First-principles data

At the r2SCAN+rVV10 level, RbMgAs (P-6m2) shows a volume of 32 Å³/atom.
At the DFT-PBEsol level, Zr5Bi3O (P63/mcm) shows a density of 10.02 g/cm³ and a states at Fermi level of 0.41 per eV per atom.
According to DFT-PBE, WOs (Pmma) has a net moment of 0.0 μB/atom.
According to DFT-PBE, Tl2CdBrCl3 (P21/m) has a density of 4.70 g/cm³, an energy above competing phases of 21 meV/atom and a cohesive energy of 2.52 eV/atom.
According to r2SCAN0, vaterite calcium carbonate (C2 model) has a volume of 12 Å³/atom. Measurements on it find a volume of 12.37 Å³/atom (diffraction).
At the DFT-r2SCAN level, RhPd3Cu4 (Im-3m) shows a density of 10.72 g/cm³, an energy above competing phases of 72 meV/atom, a cohesive energy of 4.19 eV/atom and a states at Fermi level of 0.95 per eV per atom.
At the r2SCAN+rVV10 level, half-Heusler ScPtSb (F-43m) shows a density of 9.47 g/cm³, an energy above competing phases of -250 meV/atom and a cohesive energy of 5.67 eV/atom.
According to DFT-r2SCAN, LiNdSn2 (Cmcm) has an energy of formation of -0.6 eV/atom.
At the r2SCAN+U level, MnFeAlO4 (Imma) shows an energy of formation of -2.3 eV/atom.
At the DFT-HSE06 level, RbBa2F5 (R3m) shows a theoretical band gap of 7.7 eV.
According to DFT-r2SCAN, K3Ag3Sb2 (R-3m) has a volume of 31 Å³/atom.
According to r2SCAN+rVV10, (C2H8N)2(Br2)Br2 (C2/m) has a net moment of 0.0 μB/atom.